Simulation summary

With HSE06 hybrid DFT, we obtain for Pu<sub>2</sub>SOBr<sub>2</sub> [P-4m2] a largest spin moment on one atom of 4.797 μB.

Calculations on C14H24N2NiO15P4 [C2/c] (at 0.5 GPa) with rVV10 yield a largest spin moment on one atom of 1.591 μB.

Calculations on CoCaSr<sub>2</sub>S<sub>6</sub> [P2<sub>1</sub>/c] (opposite spins on successive (001) layers) with r2SCAN meta-GGA yield a largest spin moment on one atom of 1.103 μB and an energy relative to the ferromagnetic start of -0.27 meV per Co atom.

With HSE06 hybrid DFT, we obtain for GaNiF<sub>6</sub> [R-3] (FM ordering) a largest spin moment on one atom of 0.891 μB.

Calculations on MnLiPO [Pmma] with r2SCAN meta-GGA yield a largest spin moment on one atom of 2.959 μB.

With HSE06 hybrid DFT, we obtain for BiMnKCl<sub>6</sub> [P312] a largest spin moment on one atom of 4.560 μB.

Calculations on Fe<sub>3</sub>YSr<sub>2</sub>O<sub>9</sub> [P-3m1] with HSE12s yield a largest spin moment on one atom of 4.091 μB.

With r2SCAN meta-GGA, we obtain for VBa<sub>2</sub>O<sub>3</sub> [C2/m] (constrained to the Sr<sub>2</sub>VO<sub>3</sub> lattice) a largest spin moment on one atom of 1.974 μB.

With GGA-PBEsol, we obtain for LaCrCl2F4 [I4/mmm] (-1% biaxial strain in the (001) plane) a largest spin moment on one atom of 2.777 μB, a magnetocrystalline anisotropy (positive for an easy axis) of 0.005 meV/atom, a magnetocrystalline anisotropy per volume (positive for an easy axis) of 0.039 MJ/m³, an orbital moment of the most magnetic element of -0.043 μB, an energy relative to the unstrained cell of 3.388 meV/atom and a mean in-plane stress, positive in tension of -2.128 GPa.

Calculations on CrCsSO<sub>6</sub> [P312] with r2SCAN meta-GGA yield a largest spin moment on one atom of 1.215 μB.

With r2SCAN meta-GGA, we obtain for MnLaGe [Pmmn] (udud magnetic order) a largest spin moment on one atom of 3.840 μB. In the lab, MnLaGe (P4/nmm) shows an ordered moment of 3.58 μB (for Mn, 2 K, neutron powder diffraction).

Calculations on Cr<sub>11</sub>LiO<sub>17</sub> [R3m] with r2SCAN meta-GGA yield a largest spin moment on one atom of 3.360 μB.

Calculations on Na2AuCoO4 [Pm] (at 2 GPa) with vdW-DF-C09 yield a largest spin moment on one atom of 1.495 μB.

Calculations on double perovskite MoFeBa<sub>2</sub>O<sub>6</sub> (biaxially strained by -2.4% in the (110) plane) with HSE06 hybrid DFT (remark: doubtful) yield a largest spin moment on one atom of 4.024 μB. In the lab, unstrained MoFeBa2O6 (Fm-3m) shows an ordered moment of 4.1 μB (for Fe, 10 K, neutron powder diffraction).

With HSE12s, we obtain for CuZnBa<sub>4</sub>F<sub>12</sub> [C2/m] a largest spin moment on one atom of 0.873 μB.

Calculations on Re<sub>2</sub>NiO<sub>8</sub> [P-3] (↑↑↓) with rev-vdW-DF2 yield a largest spin moment on one atom of 1.577 μB and an energy relative to the parallel start of 0.041 meV per Ni atom.